DFT results

compound & space group & system & observed & functional & remark & result \\
\hline
rhombohedral ordered K$_{0.5}$Na$_{0.5}$HgBr$_{3}$ (11-20) & R-3, #148 & d$_{slab}$ = 10.7 Å & - & r2SCAN meta-GGA & - & avg. NN distance r$_{NN}$ 2.678 angstrom; separation of the film's two opposite outermost atomic planes 10.18 angstrom; shortest interatomic distance 2.495 angstrom \\
tetragonal ScTi$_{2}$Al$_{4}$ & I4/mmm, #139 & - & - & r2SCAN meta-GGA & - & unit-cell parameter a 6.731 angstrom; cell length c 5.389 angstrom \\
orthorhombic LiAlSi$_{2}$O$_{6}$ & C222, #21 & S substitutional on O (S$_{\mathrm{O}}$) (3-fold site), 1 out of 18 & - & SevenNet-l3i5 (machine-learned potential) & - & substitution energy E$_{sub}$ 4.13 eV \\
Mg3Y3IrPt2 & P-62m & (10-10) surface, 12.6 Å film & - & HISS & - & calculated energy band gap 0.00 eV \\
tetragonal MnRh$_{2}$S$_{4}$ & I4$_{1}$/amd, #141 & Pt substitutional on Rh (Pt$_{\mathrm{Rh}}$), 1 out of 8 & - & r2SCAN meta-GGA & - & unit-cell parameter a 7.091 angstrom; cell length c 10.01 angstrom; average nearest-neighbor distance at the 6-coordinate dopant site 2.414 angstrom; change in cell volume per atom 0.366 % \\
cubic MgTi$_{4}$O$_{8}$ (001) & F-43m, #216 & d$_{slab}$ = 8.4 Å & - & DFT (PBEsol) & - & calculated energy band gap 0.00 eV \\
tetragonal Fe$_{2}$CoAl$_{4}$ & I4/mmm, #139 & Sn substitutional on Al (Sn$_{\mathrm{Al}}$), 1 out of 16 & - & optPBE-vdW & doubtful: the average over energy may be far from the value at the Fermi level itself, and can even change the other way & N(E) within ~0.4 eV of E$_{F}$ 0.629 states/eV per atom \\
cubic PtIn$_{2}$ & Fm-3m, #225 & - & - & DFT (PBEsol) & - & N(E) within ~0.4 eV of E$_{F}$ 0.385 states/eV per atom \\
In2Al3PAs4 & Cm & (010) surface, 8.2 Å film & - & TM & - & ionization potential (IP) 5.34 eV \\
monoclinic In$_{2}$Ti$_{2}$O$_{7}$ (110) & C2/m, #12 & d$_{slab}$ = 10.4 Å & - & WC & - & ionization potential (IP) 6.96 eV \\
L12 Ni3Fe & Pm-3m & (311) surface, 6.3 Å film & - & HSE06 hybrid DFT & - & calculated energy band gap 0.00 eV \\
TiSn3S6Se2 & C2 & I substituting for Se, 1 in 4 & - & r2SCAN+SOC & doubtful: it includes the strain energy of another functional's geometry & substitution energy E$_{sub}$ -0.11 eV \\
CdHgZn6Se8 & P-42m & neutral Se interstitial, 32-atom cell & - & PBEsol0 & - & calculated width of the largest electronic gap close to E$_{F}$ 1.935 eV; calculated energy separation between the highest filled and lowest empty states 1.935 eV \\
SrCrMn2F8 & Cmmm & (100) surface, 10.5 Å film & - & AM05 & not the ground state & work function φ 3.43 eV \\
RbMgBO3 & P213 & - & - & HSE06 hybrid DFT & - & calculated width of the largest electronic gap close to E$_{F}$ 6.228 eV; calculated energy separation between the highest filled and lowest empty states 6.228 eV \\
CuInTe2 & I-42d & Cd substituting for In, 1 in 8 & undoped CuInTe2 (I-42d): band gap 0.95 eV & HSE06 hybrid DFT & - & calculated width of the largest electronic gap close to E$_{F}$ 0.967 eV; calculated energy separation between the highest filled and lowest empty states 0.000 eV \\